First-principles data

- Tl<sub>2</sub>HgSiTe<sub>4</sub> (space group I-42m): r2SCAN+rVV10 volume per atom 31 Å³ per atom
- ZnMnO<sub>3</sub> (space group R-3): r2SCAN+U volume per atom 10 Å³ per atom
- VBrF (space group I4<sub>1</sub>md): r2SCAN+U volume per atom 21 Å³ per atom
- NiRu<sub>2</sub>Be<sub>3</sub> (space group P6<sub>3</sub>/mmc): r2SCAN volume per atom 10 Å³ per atom
- bismoclite (BiOCl): PBE volume per atom 21 Å³ per atom [measured: volume 18.52 Å³/atom (diffraction)]
- MgNi<sub>2</sub>WN<sub>4</sub> (space group I4/mmm): r2SCAN volume per atom 9 Å³ per atom
- K<sub>3</sub>BN<sub>2</sub> (space group I4/mmm): r2SCAN+rVV10 volume per atom 19 Å³ per atom
- CsNb<sub>2</sub>Cl<sub>7</sub> (space group P2/c): r2SCAN+rVV10 volume per atom 26 Å³ per atom
- AgCrF<sub>5</sub> (space group C2/c): r2SCAN volume per atom 13 Å³ per atom
- LaHSe (space group P-6m2): r2SCAN volume per atom 20 Å³ per atom
- CaCu<sub>2</sub>S<sub>2</sub> (space group P-3m1): HSEsol volume per atom 17 Å³ per atom
- ordered CuIn<sub>0.5</sub>Al<sub>0.5</sub>S<sub>2</sub> (space group I-42m): HSE06 volume per atom 20 Å³ per atom
- defect chalcopyrite CdAl<sub>2</sub>Te<sub>4</sub>: HSE06 volume per atom 33 Å³ per atom
- Cs<sub>2</sub>OsF<sub>6</sub> (space group P-3m1): r2SCAN+rVV10 volume per atom 18 Å³ per atom
- NiMn<sub>2</sub>VO<sub>6</sub> (space group P1): r2SCAN+U volume per atom 10 Å³ per atom
- MgIn<sub>2</sub>Se<sub>4</sub> (space group C2/m): r2SCAN+rVV10 volume per atom 27 Å³ per atom
- CaTi2O5 (space group C2/m): r2SCAN volume per atom 11 Å³ per atom
- Ta<sub>3</sub>SiB<sub>5</sub> (space group Cmcm): PBE volume per atom 10 Å³ per atom
- Mg<sub>2</sub>Ni<sub>3</sub>Ge (space group R-3m): r2SCAN volume per atom 13 Å³ per atom
- NaCaYF<sub>6</sub> (space group P312): r2SCAN volume per atom 15 Å³ per atom
- Mg<sub>2</sub>(SO<sub>4</sub>)(TeO<sub>3</sub>) (space group P1): r2SCAN volume per atom 14 Å³ per atom
- (NH<sub>4</sub>)<sub>2</sub>KMoF<sub>6</sub> (space group Fm-3m): r2SCAN volume per atom 10 Å³ per atom
- Li<sub>5</sub>Hg<sub>2</sub>As<sub>3</sub>Se<sub>12</sub> (space group I-4): r2SCAN volume per atom 25 Å³ per atom
- Sr<sub>2</sub>HgF<sub>6</sub> (space group I4/mmm): r2SCAN volume per atom 16 Å³ per atom
- KAsO<sub>3</sub> (space group I4<sub>1</sub>32): r2SCAN volume per atom 12 Å³ per atom [measured: KAsO3 (P21/c): volume 17.39 Å³/atom (300 K, diffraction)]
- Na<sub>8</sub>La<sub>2</sub>O<sub>7</sub> (space group R-3m): r2SCAN volume per atom 15 Å³ per atom
- V<sub>3</sub>Cr<sub>2</sub>C<sub>2</sub>H<sub>4</sub> (space group I4/mmm), without spin polarization: PBE volume per atom 8 Å³ per atom
- Nb<sub>2</sub>PtC (space group P6<sub>3</sub>/mmc): r2SCAN volume per atom 14 Å³ per atom
- BiSnI<sub>2</sub> (space group R-3m): r2SCAN+rVV10 volume per atom 40 Å³ per atom
- Cs<sub>5</sub>Ni<sub>2</sub>Cl<sub>9</sub> (space group C2/m): r2SCAN+U volume per atom 33 Å³ per atom
- WCoB (space group Pnma): r2SCAN volume per atom 10 Å³ per atom [measured: volume 10.20 Å³/atom (diffraction)]
- ordered Cs<sub>0.75</sub>K<sub>0.25</sub>Au (space group Pm-3m): PBE volume per atom 49 Å³ per atom